Calculated properties

formula; symmetry; case; method; result; lab value
Sr2HgAs2(130) slab; Cmc21, no. 36; -; r2SCAN+rVV10; ionization energy 3.44 eV; -
Rb2Zn3Sn2Sb6; I-43m, no. 217; temperature: 600, bands: hse06, carriers: holes, doping: 19; perturbation theory (r2SCAN); ε∞ (AMSET input) 18.9; -
Fe3Pt(210) slab; Pm-3n, no. 223; -; r²SCAN; work function Φ 4.50 eV; -
LaGaGeO5; Pbam, no. 55; -; G₀W₀@r2SCAN, before the exciton; calculated G0W0 band gap without excitonic effects 5.60 eV; -
Al6As4O15; C2/c, no. 15; -; r²SCAN; "modulus of rigidity 38 GPa; Young's modulus 98 GPa"; -
Hf3Ti2SnB8; P-6m2, no. 187; -; r²SCAN; electrical resistivity at 300 K 10.4 micro-ohm cm; -
WP6F18; R-3, no. 148; -; r2SCAN+rVV10; V/N 14.3 A^3/atom; -
AgAlSi2As2P2; P-4, no. 81; -; r²SCAN; V/N 20.8 A^3/atom; -
ordered Sb2Se1.5S1.5; P21/m, no. 11; -; HSE06; calculated bandgap 1.53 eV; Sb2Se1.5S1.5 (alloy, Pnma): band gap = 1.33 eV (nanostructure, optical absorption)
Cu3CrS3; R-3, no. 148; -; r2SCAN+rVV10; formation energy per atom -0.46 eV/atom; -
Al4BCP; Imma; -; r²SCAN; V/N 14.2 A^3/atom; -
Mg5Ni5Sb; P3m1, no. 156; -; r²SCAN; V/N 14.9 A^3/atom; -